Calculated properties

PBE0@PBE gives W4Se7S (Cm, No. 8) ((001)-plane biaxial strain: -2%) a calculated band-gap energy of 1.8 eV.
WC predicts that Al2Ca (Fd-3m, No. 227) (at the lattice parameters of BaAl2) has a calculated band-gap energy of 0.0 eV.
PBEsol predicts that NiFe (R-3m) (+1% uniaxial strain along [0001]) has a calculated band-gap energy of 0.0 eV.
HSE06@PBE gives a sheet of MoSTe (+2% uniaxial strain along a shortest lattice vector) a calculated band-gap energy of 1.4 eV.
HSE06@PBE predicts that MgPb2S3 (Pmn21) has a calculated band-gap energy of 1.4 eV.
LDA predicts that t-Se has a calculated band-gap energy of 0.3 eV. In the lab, it shows a band gap of 1.8 eV (grey (trigonal)).
HSE06@PBE gives LiSr2ReO6 (P4/mmm) (P4/mmm order with 67% unlike pairs) a calculated band-gap energy of 1.6 eV.
PBE predicts that Ba2TiSnO6 (Fm-3m) has a calculated band-gap energy of 2.6 eV.
HSE06@PBE gives In2SeS (R3m) (+1.12% shear strain between [1-100] and [0001]) a calculated band-gap energy of 0.9 eV.
r²SCAN gives Zr2N2ClBr (Pmm2, No. 25) ((001)-plane biaxial strain: +1.6%) a calculated band-gap energy of 2.1 eV.
HSEsol predicts that an atomically thin sheet of ZrHfSe4 has a calculated band-gap energy of 1.0 eV.
LAK gives GaSc2N3 (P-3m1, No. 164) (at the lattice parameters of Sc2AlN3) a calculated band-gap energy of 1.4 eV.
LDA predicts that a sheet of GeSb2Se2Te2 (+3.6% biaxial strain in its plane) (remark: doubtful: the gap is so narrow that the bands may be crossed or inverted) has a calculated band-gap energy of 0.1 eV.
r2SCAN+D3(BJ) predicts that MoTiW2Se8 (Pmm2, No. 25) (at a pressure of 0.5 GPa) has a calculated band-gap energy of 0.0 eV.
HSE03 gives cuprite-type Ag2O (Pn-3m) a calculated band-gap energy of 1.1 eV. As measured, it has a band gap of 1.2 eV (approximate value).
HSE06 predicts that SnAl2MgO6 (P-3m1, No. 164) ((0001)-plane biaxial strain: -2%) has a calculated band-gap energy of 1.5 eV.
WC gives perovskite MoSrO3 (Pm-3m, No. 221) a calculated band-gap energy of 0.0 eV.
r²SCAN gives CuCoSbP (P3m1, No. 156) ((11-20)-plane biaxial strain: -1%) a calculated band-gap energy of 0.0 eV.
PBE+D2 predicts that Sr2NBr (R-3m, No. 166) has a calculated band-gap energy of 1.8 eV.
LDA gives 2H delafossite InCuO2 ((11-20)-plane biaxial strain: -1.6%) a calculated band-gap energy of 0.3 eV.
PBE+D3(BJ) predicts that In2ZnTe4 (I-4, No. 82) (at a pressure of 1.5 GPa) has a calculated band-gap energy of 1.0 eV. Experiment gives In2ZnTe4 (I-4) at ambient pressure a band gap of 1.4 eV (indirect, photoconductivity).
PBE+D3 predicts that NaOH (Pbcm, No. 57) has a calculated band-gap energy of 3.5 eV.
PBEsol gives GeBiInTe4 (I-4m2, No. 119) (at a pressure of 6 GPa) a calculated band-gap energy of 0.0 eV.
GW (G0W0@PBEsol) predicts that InY2N3 (P-3m1, No. 164) (at the lattice parameters of Sc2InN3) has a calculated band-gap energy of 1.8 eV.
GW (G0W0@PBE) gives BN (P-6m2, No. 187) ((0001)-plane biaxial strain: +4.5%, cell clamped out of plane) a calculated band-gap energy of 5.6 eV. Experimentally, unstrained BN (P-6m2) has an optical gap of 6.04 eV (deep-UV cryogenic micro-photoluminescence of the exciton).
r²SCAN gives MnCdSeTe (P3m1, No. 156) (at the lattice parameters of CdZnSeTe) a calculated band-gap energy of 0.5 eV.
GW (G0W0@PBEsol) predicts that AlB2N3 (P63mc) (+1% biaxial strain in the (0001) plane) has a calculated band-gap energy of 5.4 eV.
B3PW91 predicts that 2H-WSe2 (P63/mmc) has a calculated band-gap energy of 1.9 eV. As measured, WSe2 (P63/mmc) has a band gap of 1.32 eV (layered bulk crystal, scanning tunnelling spectroscopy).
PBEsol predicts that Nb2Hf3O10 (I4/mmm, No. 139) has a calculated band-gap energy of 0.0 eV.
PBE predicts that HfZrN2 (P4/mmm) (on the lattice of HfZrC2) has a calculated band-gap energy of 0.0 eV.
r²SCAN predicts that YIn4N5 (I4/m) (+0.75% biaxial strain in the (001) plane) has a calculated band-gap energy of 0.8 eV.
PBEsol gives Sn5Ge7 (C2) (+3% biaxial strain in the (010) plane) a calculated band-gap energy of 0.0 eV.